According to DFT-PBEsol, MgAg (space group Cmcm) has an average volume per atom of 18.3 A^3/atom. When MgAg (Pm-3m) is measured, the volume is 16.85 Å³/atom (diffraction). According to optB88-vdW, Ag3Cu2NiSn2 (space group Amm2) (-1.5% (010) biaxial strain) has an average volume per atom of 17.0 A^3/atom. According to PET-OMat-S (machine-learned potential), B2 rubidium chloride (-0.5% (110) biaxial strain) has an average volume per atom of 31.9 A^3/atom. When unstrained RbCl (Fm-3m) is measured, the volume is 35.63 Å³/atom (diffraction). According to PBE+D3(BJ), Li2ClF (space group P4/mmm) (ε_[100] = -1.5%, uniaxial) has an average volume per atom of 12.5 A^3/atom. At the DFT-PBEsol level, Sc2InN3 (space group I4/mmm) shows an average volume per atom of 11.7 A^3/atom. According to DFT-PBE, SnO2 (tin(IV) oxide) (space group P6_222) has an average volume per atom of 23.3 A^3/atom. Experiment gives SnO2 (P42/mnm) a volume of 11.91 Å³/atom (diffraction). According to DFT-PBE, spinel copper thiochromite has an average volume per atom of 17.0 A^3/atom. Experiment gives CuCr2S4 (Fd-3m) a volume of 16.91 Å³/atom (diffraction). At the PET-MAD-S 1.6 (machine-learned potential) level, In8SeSTe6 (space group Cmm2) (P = 3 GPa) shows an average volume per atom of 28.2 A^3/atom. At the DFT-PBEsol level, Mo2NbN3 (space group P-6) (ε_[0001] = -0.75%, uniaxial) shows an average volume per atom of 10.8 A^3/atom. According to MACE-MPA-0 (machine-learned potential), TiNb3Li4 (space group Im-3m) has an average volume per atom of 14.9 A^3/atom. According to rev-vdW-DF2, GeBi2Ga2Te7 (space group P3m1) (P = 1.5 GPa) has an average volume per atom of 28.9 A^3/atom. At the DFT-PBE level, Na4SnO4 (sodium orthostannate) (space group P-1) (ε_[001] = -1%, uniaxial) shows an average volume per atom of 15.5 A^3/atom. When unstrained Na4SnO4 (P-1) is measured, the volume is 15.05 Å³/atom (293 K, diffraction).